Within PBE+D3(BJ), WMo3S8 (space group Imm2) (-0.75% uniaxial strain parallel to [100]) is found to have a calculated minimum vertical band gap of 1.475 eV.

Within PBEsol, anatase TiO2 (space group I41/amd) is found to have a calculated minimum vertical band gap of 2.378 eV. Experiment gives TiO2 (I41/amd) a smallest direct gap of 3.5 eV (anatase).

Within HSE06@PBE, GeSi2O6 (space group C2) (+1% uniaxial strain parallel to [001]) is found to have a calculated minimum vertical band gap of 6.648 eV.

BN (space group Fm-3m) was studied in HSE06, where its calculated minimum vertical band gap equals 7.258 eV. Measurements on BN (hexagonal (layered), P63/mmc) find a smallest direct gap of 6.42 eV (film, 300 K, photocurrent excitation spectroscopy).

Within PBEsol, Zn2GaAl3O8 (space group R-3m) (on the lattice of Zn2InAl3O8) is found to have a calculated minimum vertical band gap of 3.031 eV.

cubic BaTiO3 (constrained to the PbTiO3 lattice) was studied in HSE06, where its calculated minimum vertical band gap equals 3.305 eV. As measured, unstrained BaTiO3 (Pm-3m) has a band gap of 3.41 eV (thermal gap from high-temperature equilibrium conductivity (above 600 C), conductivity minimum vs PO2).

Within vdW-DF-cx, BaZrO3 (space group I4/mcm) (-1% uniaxial strain parallel to [001]) is found to have a calculated minimum vertical band gap of 3.250 eV. When unstrained BaZrO3 (cubic perovskite, Pm-3m) is measured, the smallest direct gap is 5.3 eV (Γ-Γ).

Within PBE0@PBE, KTlCl2 (space group P-3m1) is found to have a calculated minimum vertical band gap of 5.347 eV.

Ga2GeSiO7 (space group Cm) (on the lattice of In2GeSiO7) was studied in PBE, where its calculated minimum vertical band gap equals 1.431 eV.

Within LDA+U, InVO4 (space group Cmmm) is found to have a calculated minimum vertical band gap of 0.865 eV.

Ru4Ge3C (space group R3) (+1% uniaxial strain parallel to [0001]) was studied in HSE06@PBE (remark: doubtful: the step to a band edge, which was taken from another method's bands, may not hold here), where its calculated minimum vertical band gap equals 0.564 eV.

KNaH2S2 (space group Pm) (-1% equibiaxial strain in (001)) was studied in r2SCAN, where its calculated minimum vertical band gap equals 3.671 eV.